| Crystal | Space group | System | Theory | Remark | Calculated electronic band gap [eV] | lab value |
|---|---|---|---|---|---|---|
| alpha-Si3N4 | P31c | - | DFT (LDA) | - | 4.60 | optical gap = 5.6 eV (powder, diffuse reflectance edge) |
| CrSi2 | P6422 | +1.2% uniaxial strain along [0001] | GW (G₀W₀@PBE) | - | 0.49 | unstrained CrSi2 (P6222): band gap = 0.35 eV |
| Pd3Ni3GeSi2 | P-6 | under biaxial strain of -2% in the (0001) plane | DFT (PBE) | - | 0.00 | - |
| Rb2SnAs2 | Ibam | at the lattice parameters of Cs2SnAs2 | HSE06@PBE | - | 1.17 | - |
| Ge4OS3 | Pm | -2.4% strain along the [010] axis, no transverse cell relaxation | DFT (LDA) | - | 0.68 | - |
| SnSi3O8 | Cmmm | -1.2% uniaxial strain along [100] | HSE06@PBE | - | 5.45 | - |
| BaCaZr2O6 | I-42m | - | HSE06@PBE | - | 5.58 | - |
| Ga3PAs2 | P3m1 | at 6 GPa | DFT (LDA) | - | 0.66 | - |
| InTe | C2/m | - | HSE06@PBE | doubtful: the step to a band edge, which was taken from another method's bands, may not hold here | 0.47 | InTe (tetragonal TlSe-type, I4/mcm): band gap = 0.4 eV (77 K, scanning tunnelling spectroscopy) |
| SnSiO4 | P2 | - | HSE06@PBE | - | 4.52 | - |
| ScAlO3 | R3c | under biaxial strain of +3% in the (0001) plane | DFT (PBEsol) | - | 4.28 | - |
| ZrTiSi4 | F222 | +0.8% biaxial strain in the (010) plane | DFT (r2SCAN) | - | 0.00 | - |